DFT results

According to r2SCAN+U shifted to the HSE06 gap, BaMgVF6 in P-31c has a n∞ of 1.46, a high-frequency dielectric constant ε∞ of 2.12, an index of refraction n for 589 nm light of 1.46, a long-wavelength birefringence of 0.006, an optical birefringence at 589 nm of 0.007 and an Abbe number (νd) of 80.
According to r2SCAN+rVV10 shifted to the HSE06 gap, RbPbAuS2 in Cmme has a n∞ of 2.53, a high-frequency dielectric constant ε∞ of 6.40, an index of refraction n for 589 nm light of 2.79, a long-wavelength birefringence of 0.036, an optical birefringence at 589 nm of 0.160 and a threshold energy for direct absorption of 1 per micrometer of 1.43 eV.
According to r2SCAN+U+rVV10 shifted to the HSE06 gap, HgFeBrF4 in C2/m has a n∞ of 1.76, a high-frequency dielectric constant ε∞ of 3.09, an index of refraction n for 589 nm light of 1.81, a long-wavelength birefringence of 0.224, an optical birefringence at 589 nm of 0.268 and an Abbe number (νd) of 17.
According to r2SCAN shifted to the HSE06 gap, FrRhF6 in R-3 has a n∞ of 1.73, a high-frequency dielectric constant ε∞ of 2.98, an index of refraction n for 589 nm light of 1.74, a long-wavelength birefringence of 0.005, an optical birefringence at 589 nm of 0.085 and a threshold energy for direct absorption of 1 per micrometer of 2.07 eV.
At the r2SCAN shifted to the HSE06 gap level, RaCaOsO6 in P312 shows a n∞ of 2.25, a high-frequency dielectric constant ε∞ of 5.08, an index of refraction n for 589 nm light of 2.49, a long-wavelength birefringence of 0.013, an optical birefringence at 589 nm of 0.018 and a threshold energy for direct absorption of 1 per micrometer of 2.72 eV.
At the r2SCAN+U shifted to the HSE06 gap level, Cu2NiO3 in Pmmn shows a n∞ of 2.52, a high-frequency dielectric constant ε∞ of 6.35, an index of refraction n for 589 nm light of 2.73, a long-wavelength birefringence of 0.699, an optical birefringence at 589 nm of 0.946 and an Abbe number (νd) of 8.4.
At the r2SCAN shifted to the HSE06 gap level, Na2PbHf3O8 in R3m shows a n∞ of 1.94, a high-frequency dielectric constant ε∞ of 3.75, an index of refraction n for 589 nm light of 1.98, a long-wavelength birefringence of 0.108, an optical birefringence at 589 nm of 0.115 and an Abbe number (νd) of 31.
According to r2SCAN+rVV10 shifted to the HSE06 gap, Rb2NaVSe4 in Fddd has a n∞ of 2.19, a high-frequency dielectric constant ε∞ of 4.80, an index of refraction n for 589 nm light of 2.51, a long-wavelength birefringence of 0.033, an optical birefringence at 589 nm of 0.101 and a threshold energy for direct absorption of 1 per micrometer of 2.32 eV.
At the r2SCAN shifted to the HSE06 gap + spin-orbit coupling level, NaSrBiCl6 in P-31c shows a n∞ of 1.86, a high-frequency dielectric constant ε∞ of 3.46, an index of refraction n for 589 nm light of 1.93, a long-wavelength birefringence of 0.039, an optical birefringence at 589 nm of 0.042 and an Abbe number (νd) of 17.
According to r2SCAN+rVV10 shifted to the HSE06 gap, C18H10Cl2 in P-1 has a n∞ of 2.16, a high-frequency dielectric constant ε∞ of 4.65, an index of refraction n for 589 nm light of 2.46, a long-wavelength birefringence of 0.742, an optical birefringence at 589 nm of 1.321 and a threshold energy for direct absorption of 1 per micrometer of 1.74 eV.
According to r2SCAN shifted to the HSE06 gap + spin-orbit coupling, RaPbCl4 in P4/mmm has a n∞ of 1.90, a high-frequency dielectric constant ε∞ of 3.63, an index of refraction n for 589 nm light of 1.96, a long-wavelength birefringence of 0.011, an optical birefringence at 589 nm of 0.014 and an Abbe number (νd) of 23.
According to r2SCAN+rVV10 shifted to the HSE06 gap, Cs2MgPu2S6 in C2/m has a n∞ of 2.27, a high-frequency dielectric constant ε∞ of 5.15, an index of refraction n for 589 nm light of 2.62, a long-wavelength birefringence of 0.341, an optical birefringence at 589 nm of 0.959 and a threshold energy for direct absorption of 1 per micrometer of 1.98 eV.
According to r2SCAN shifted to the HSE06 gap, K3IrO3 in P6_3/mmc has a n∞ of 1.78, a high-frequency dielectric constant ε∞ of 3.18, an index of refraction n for 589 nm light of 1.84, a long-wavelength birefringence of 0.081, an optical birefringence at 589 nm of 0.073 and a threshold energy for direct absorption of 1 per micrometer of 2.57 eV.
According to r2SCAN shifted to the HSE06 gap, Cs2Zr(AsO4)2 in P-3 has a n∞ of 1.66, a high-frequency dielectric constant ε∞ of 2.77, an index of refraction n for 589 nm light of 1.68, a long-wavelength birefringence of 0.007, an optical birefringence at 589 nm of 0.007 and an Abbe number (νd) of 47.
At the r2SCAN+rVV10 shifted to the HSE06 gap level, tellurium(IV) oxide (TeO2) in Pmc2_1 shows a n∞ of 2.17, a high-frequency dielectric constant ε∞ of 4.69, an index of refraction n for 589 nm light of 2.24, a long-wavelength birefringence of 0.131, an optical birefringence at 589 nm of 0.154 and an Abbe number (νd) of 23. Measurements on TeO2 (alpha, tetragonal paratellurite, P41212) find an electronic permittivity of 5.38 (single crystal, along c, 300 K, FT-IR reflectance). Measurements on TeO2 (paratellurite, P41212) find a refractive index of 2.41 (single crystal). Measurements on TeO2 (tellurite, Pbca) find a size of the birefringence of 0.35 (single crystal, at 671 nm).
At the r2SCAN shifted to the HSE06 gap level, GaCrTi3Se8 in R3m shows a n∞ of 3.25, a high-frequency dielectric constant ε∞ of 10.5, an index of refraction n for 589 nm light of 3.55, a long-wavelength birefringence of 0.111, an optical birefringence at 589 nm of 0.328 and a threshold energy for direct absorption of 1 per micrometer of 1.28 eV.
At the r2SCAN+rVV10 shifted to the HSE06 gap level, Cs2Li2NpSe4 in C2/m shows a n∞ of 2.23, a high-frequency dielectric constant ε∞ of 4.97, an index of refraction n for 589 nm light of 2.42, a long-wavelength birefringence of 0.125, an optical birefringence at 589 nm of 0.217 and a threshold energy for direct absorption of 1 per micrometer of 2.28 eV.
According to r2SCAN+rVV10 shifted to the HSE06 gap, MnN2O2 in P2_1/m has a n∞ of 1.86, a high-frequency dielectric constant ε∞ of 3.45, an index of refraction n for 589 nm light of 1.92, a long-wavelength birefringence of 0.205, an optical birefringence at 589 nm of 0.252 and an Abbe number (νd) of 17.
At the r2SCAN+rVV10 shifted to the HSE06 gap level, C20H17N3O3 in P1 shows a n∞ of 1.80, a high-frequency dielectric constant ε∞ of 3.22, an index of refraction n for 589 nm light of 1.85, a long-wavelength birefringence of 0.236, an optical birefringence at 589 nm of 0.283 and an Abbe number (νd) of 20.
At the r2SCAN+rVV10 shifted to the HSE06 gap level, C6H4CrErNO6 in P212121 shows a n∞ of 1.91, a high-frequency dielectric constant ε∞ of 3.67, an index of refraction n for 589 nm light of 1.98, a long-wavelength birefringence of 0.129, an optical birefringence at 589 nm of 0.141 and an Abbe number (νd) of 18.
At the r2SCAN+rVV10 shifted to the HSE06 gap level, Rb3TlCe2Se6 in C2/m shows a n∞ of 2.55, a high-frequency dielectric constant ε∞ of 6.51, an index of refraction n for 589 nm light of 3.16, a long-wavelength birefringence of 0.357, an optical birefringence at 589 nm of 0.646 and a threshold energy for direct absorption of 1 per micrometer of 1.36 eV.
According to r2SCAN shifted to the HSE06 gap, CaSiTeO6 in P312 has a n∞ of 1.78, a high-frequency dielectric constant ε∞ of 3.17, an index of refraction n for 589 nm light of 1.80, a long-wavelength birefringence of 0.072, an optical birefringence at 589 nm of 0.078 and an Abbe number (νd) of 54.
According to r2SCAN shifted to the HSE06 gap, EuH2SiO4 in I-42d has a n∞ of 1.71, a high-frequency dielectric constant ε∞ of 2.92, an index of refraction n for 589 nm light of 1.74, a long-wavelength birefringence of 0.039, an optical birefringence at 589 nm of 0.044 and an Abbe number (νd) of 34.
At the r2SCAN shifted to the HSE06 gap + spin-orbit coupling level, Li2Pb3Br8 in C2/m shows a n∞ of 2.10, a high-frequency dielectric constant ε∞ of 4.41, an index of refraction n for 589 nm light of 2.21, a long-wavelength birefringence of 0.043, an optical birefringence at 589 nm of 0.052 and an Abbe number (νd) of 12.